Calculated properties

| compound | space group | case | theory | V/N [Å³ per atom] | experiment |
|---|---|---|---|---|---|
| InCu7O4 | P2/m | - | PBE+D3(BJ) | 14 | - |
| Ba3Al2Si2 | Immm | +3% biaxial strain in the (100) plane | DFT-r2SCAN | 33 | unstrained Ba3Al2Si2 (Immm): volume 29.86 Å³/atom (diffraction) |